- cubic BaZrO3 (Pm-3m), started as Pm-3m: MACE-MPA-0 (machine-learned potential) Voigt–Reuss–Hill shear modulus 85.49 GPa, E_VRH 215.5 GPa, elastic stiffness coefficient c11 285.3 GPa, elastic stiffness coefficient c12 81.92 GPa, elastic stiffness coefficient c44 76.13 GPa, ν (Hill average) 0.260 [observed: shear modulus 103 GPa, Young's modulus 243 GPa, Poisson's ratio 0.31]
- ordered Sn₀.₅Ge₀.₅S (Pmn2₁, no. 31): LDA Voigt–Reuss–Hill shear modulus 29.12 GPa, E_VRH 72.25 GPa, ν (Hill average) 0.241
- ordered Cd₀.₂₅Zn₀.₇₅O (Amm2, no. 38): MACE-MPA-0 (machine-learned potential) Voigt–Reuss–Hill shear modulus 32.38 GPa, E_VRH 88.75 GPa, ν (Hill average) 0.370, vL (polycrystal) 5.239 km/s, transverse acoustic velocity vT in polycrystalline form 2.376 km/s, elastic Debye temperature θD 335.1 K
- ordered Ge₀.₂Si₀.₈C (P3m1, no. 156): PET-MAD-S 1.6 (machine-learned potential) Voigt–Reuss–Hill shear modulus 170.2 GPa, E_VRH 399.0 GPa, elastic stiffness coefficient c11 456.0 GPa, elastic stiffness coefficient c12 101.6 GPa, elastic stiffness coefficient c13 51.35 GPa, elastic stiffness coefficient c33 504.6 GPa
- PtCoNi2Si8 (Cm): SevenNet-0 (machine-learned potential) Voigt–Reuss–Hill shear modulus 14.51 GPa, E_VRH 42.19 GPa
- CaIPSr (Pmm2, no. 25): MACE-MPA-0 (machine-learned potential) Voigt–Reuss–Hill shear modulus 6.91 GPa, E_VRH 19.24 GPa
- LiPt₇ (Fm-3m, no. 225): PET-OMat-S (machine-learned potential) Voigt–Reuss–Hill shear modulus 69.93 GPa, E_VRH 188.6 GPa, elastic stiffness coefficient c11 273.1 GPa, elastic stiffness coefficient c12 175.4 GPa, elastic stiffness coefficient c44 88.98 GPa, ν (Hill average) 0.349
- F₄LiSc (R-3m, no. 166): PBE Voigt–Reuss–Hill shear modulus 23.72 GPa, E_VRH 63.33 GPa, elastic stiffness coefficient c11 136.8 GPa, elastic stiffness coefficient c12 55.00 GPa, elastic stiffness coefficient c13 36.88 GPa
- AsGa₂N (P3m1, no. 156): MACE-MPA-0 (machine-learned potential) Voigt–Reuss–Hill shear modulus 32.86 GPa, E_VRH 86.40 GPa, elastic stiffness coefficient c11 114.6 GPa, elastic stiffness coefficient c12 55.20 GPa, elastic stiffness coefficient c13 53.07 GPa, elastic stiffness coefficient c33 153.0 GPa
- Au₂O (Pn-3m, no. 224): r2SCAN Voigt–Reuss–Hill shear modulus 4.97 GPa, E_VRH 14.70 GPa, elastic stiffness coefficient c11 119.6 GPa, elastic stiffness coefficient c12 111.5 GPa, elastic stiffness coefficient c44 5.73 GPa
- Ge9Sn (R3m): PBE Voigt–Reuss–Hill shear modulus 37.91 GPa, E_VRH 92.51 GPa, elastic stiffness coefficient c11 109.2 GPa, elastic stiffness coefficient c12 31.99 GPa, elastic stiffness coefficient c13 23.82 GPa, elastic stiffness coefficient c33 118.0 GPa
- GaP (P6₃mc, no. 186), on the lattice of InP: PBE (remark: doubtful) Voigt–Reuss–Hill shear modulus 32.08 GPa, E_VRH 61.37 GPa, elastic stiffness coefficient c11 63.58 GPa, elastic stiffness coefficient c12 -1.33 GPa, elastic stiffness coefficient c13 -5.65 GPa, elastic stiffness coefficient c33 67.45 GPa [observed: unstrained GaP (F-43m): shear modulus 56.5 GPa, Young's modulus 142 GPa]
- rock-salt MgSe: PBE+SOC Voigt–Reuss–Hill shear modulus 41.65 GPa, E_VRH 101.8 GPa, elastic stiffness coefficient c11 115.1 GPa, elastic stiffness coefficient c12 34.10 GPa, elastic stiffness coefficient c44 42.45 GPa
- ordered InP₀.₅As₀.₅ (P3m1, no. 156): PET-OMat-S (machine-learned potential) Voigt–Reuss–Hill shear modulus 27.57 GPa, E_VRH 70.25 GPa, elastic stiffness coefficient c11 90.63 GPa, elastic stiffness coefficient c12 37.58 GPa, elastic stiffness coefficient c13 25.50 GPa, elastic stiffness coefficient c33 107.5 GPa
- ordered Ga₀.₅Al₁.₅BP₃ (Cm, no. 8): PET-MAD-S 1.6 (machine-learned potential) Voigt–Reuss–Hill shear modulus 67.75 GPa, E_VRH 165.1 GPa, ν (Hill average) 0.218, empirical-model Hv 10.23 GPa, vL (polycrystal) 8.103 km/s, transverse acoustic velocity vT in polycrystalline form 4.864 km/s
- LiCuIBr (P3m1): PET-MAD-S 1.6 (machine-learned potential) Voigt–Reuss–Hill shear modulus 7.07 GPa, E_VRH 19.67 GPa, elastic stiffness coefficient c11 46.99 GPa, elastic stiffness coefficient c12 29.32 GPa, elastic stiffness coefficient c13 19.75 GPa, elastic stiffness coefficient c33 41.54 GPa
- C₂ClSc₃ (P-3m1, no. 164): SevenNet-0 (machine-learned potential) Voigt–Reuss–Hill shear modulus 65.58 GPa, E_VRH 165.5 GPa, elastic stiffness coefficient c11 236.6 GPa, elastic stiffness coefficient c12 83.76 GPa, elastic stiffness coefficient c13 55.55 GPa, elastic stiffness coefficient c33 190.8 GPa
- perovskite CoF₃Rb: PBEsol Voigt–Reuss–Hill shear modulus 36.51 GPa, E_VRH 95.47 GPa, maximum atom-resolved spin moment 2.542 μ_B [observed: shear modulus 39.68 GPa (perovskite (cubic), 295 K, Hill average from single-crystal constants, ultrasonic pulse); CoF3Rb (phase not stated): ordered moment 3 μB (for Co, 4.2 K)]
- B₆Y (Pm-3m, no. 221): MACE-MPA-0 (machine-learned potential) Voigt–Reuss–Hill shear modulus 50.34 GPa, E_VRH 137.3 GPa, elastic stiffness coefficient c11 369.3 GPa, elastic stiffness coefficient c12 67.36 GPa, elastic stiffness coefficient c44 18.84 GPa, ν (Hill average) 0.364 [observed: Young's modulus 383 GPa]
- AlAs₃Ga₂ (I-4m2, no. 119): PBE Voigt–Reuss–Hill shear modulus 40.42 GPa, E_VRH 99.89 GPa, ν (Hill average) 0.236, empirical-model Hv 6.104 GPa, vL (polycrystal) 5.056 km/s
- YNi3 (Pm-3m): PET-OMat-S (machine-learned potential) Voigt–Reuss–Hill shear modulus 54.82 GPa, E_VRH 142.4 GPa, elastic stiffness coefficient c11 170.0 GPa, elastic stiffness coefficient c12 91.80 GPa, elastic stiffness coefficient c44 68.73 GPa, ν (Hill average) 0.299
- AsCaNbO₆ (P312, no. 149): MACE-MPA-0 (machine-learned potential) Voigt–Reuss–Hill shear modulus 46.77 GPa, E_VRH 121.8 GPa, elastic stiffness coefficient c11 227.8 GPa, elastic stiffness coefficient c12 110.6 GPa, elastic stiffness coefficient c13 50.35 GPa, elastic stiffness coefficient c33 119.7 GPa
- rock-salt SnTe (Fm-3m): LDA Voigt–Reuss–Hill shear modulus 32.82 GPa, E_VRH 80.48 GPa, elastic stiffness coefficient c11 141.7 GPa, elastic stiffness coefficient c12 2.64 GPa, elastic stiffness coefficient c44 18.80 GPa, ν (Hill average) 0.226 [observed: shear modulus 20.8 GPa (isotropic average of measured elastic constants), Young's modulus 51.2 GPa (ultrasonic pulse echo), C11 112.5 GPa (298 K), C12 7.5 GPa (298 K), C44 11.72 GPa (298 K), Poisson's ratio 0.267 (isotropic average of measured elastic constants)]
- Ba2AlTaO6 (Fm-3m): PBE Voigt–Reuss–Hill shear modulus 93.28 GPa, E_VRH 234.4 GPa, ν (Hill average) 0.256, vL (polycrystal) 6.194 km/s, transverse acoustic velocity vT in polycrystalline form 3.546 km/s